First-principles data

mBEEF predicts that double perovskite barium iron molybdate has a net magnetization of 0.40 Bohr magnetons per atom. Experiment gives Ba2FeMoO6 (Fm-3m) a saturation moment per atom of 0.36 μB (powder, SQUID magnetometry).
PBEsol gives CdSTe2Zn2 (C222, orthorhombic) a frequency of the lowest Γ-point optical mode (negative values denote imaginary frequencies) of 17.63 cm⁻¹.
PBEsol predicts that CoPt2 (Immm, orthorhombic) (ferromagnetic alignment) has an a-axis lattice constant of 2.689 Å, a b-axis length of 3.747 Å, a lattice parameter c of 8.169 Å, a ρ of 18.12 g/cc and an average nearest-neighbor distance of 2.641 Å.
HSE06 gives Au4NiCd (P4/mmm) (remark: doubtful: it includes the strain energy of another functional's geometry) a formation enthalpy of 0.00 eV/atom.